Computed values

formula, symmetry, case, experimental value, method, remark, result
cubic Al4Sb3P, "P-43m, No. 215", -, -, PET-OMat-S+D3(BJ) (machine-learned potential), -, formation energy -0.1 eV/atom
orthorhombic NiPdGeSi, "Pmn21, No. 31", -, -, PET-OMat-S (machine-learned potential), -, volume 14 Å³/atom
orthorhombic MoW3, "Immm, No. 71", "(010) surface, 6.8 Å thick layer", -, PBE, -, mean distance to the nearest neighbour 2.693 Å; distance between the film's outermost nuclei 4.355 Å; shortest distance between two atoms 2.691 Å
orthorhombic CoB (cobalt monoboride), "Pnma, No. 62", "substitutional Mn on the Co site (Mn_{Co}), 1 out of 16", -, PBEsol, -, lattice constant a 5.114 Å; lattice constant b 3.037 Å; lattice constant c 3.892 Å; mean distance from the doped site to its 7 nearest neighbours 2.106 Å; change in volume per atom 0.523 %
MgZnSi2N4, P21, "S substituting for N (site 2 of 4), 1 in 16", -, PBE, -, lattice constant a 5.409 Å; lattice constant b 5.137 Å; lattice constant c 6.474 Å; mean distance from the doped site to its 2 nearest neighbours 2.220 Å; change in volume per atom 5.053 %
tetragonal InAu, "P4/mmm, No. 123", -, -, PBE, -, lattice constant a 3.776 Å; lattice constant c 2.977 Å; density 12.20 g/cm³; mean distance to the nearest neighbour 2.977 Å; shortest distance between two atoms 2.977 Å
SnCuO2, -, sheet, -, LDA, doubtful, work function 5.5 eV
SnC, P63mc, "neutral Li interstitial, 48-atom cell, Sn-rich", -, PBEsol, doubtful, formation energy 0.9 eV
HfSiC2, P3m1, "P substituting for C (next to 1 Si), 1 in 16", -, r2SCAN, -, substitution energy 2.0 eV
tetragonal CSi9, "I-4m2, No. 119", "neutral Si vacancy defect (Vac_{Si}) (site 5 of 5), C-rich environment, 50 atoms per supercell", -, r2SCAN, doubtful: it includes the strain energy of another functional's geometry, formation energy 2.8 eV
hexagonal NbS2 (niobium(IV) sulfide), "P63mc, No. 186", "two-dimensional (2D) nanosheet, 3-layer", -, PBEsol, -, work function 5.4 eV
O3-RhNaO2, -, -, "a = 3.097, c = 15.527 Å (diffraction)", PBEsol, -, lattice constant a 3.122 Å; lattice constant c 15.23 Å
trigonal SiC (carborundum), "P3m1, No. 156", "neutral interstitial O atom (O_{i}), calculated in a cell of 40 atoms", undoped SiC (3C): band gap = 2.3 eV (indirect; same value listed for 0 K and room temperature), PBEsol, -, calculated widest gap near the Fermi level 1.273 eV; calculated gap between filled and empty levels 1.273 eV
L10 FeNi, -, "(110) surface, 7.0 Å thick layer", -, r2SCAN, -, work function 4.6 eV
orthorhombic CsSrBr3 (cesium strontium bromide), "Pnma, No. 62", "(100) surface, 12.6 Å thick layer", -, PBEsol, -, surface energy 0.2 J/m2
tetragonal Au2Mn, "I4/mmm, No. 139", "(001) surface, 4.3 Å thick layer", -, PBEsol, -, surface energy 1.4 J/m2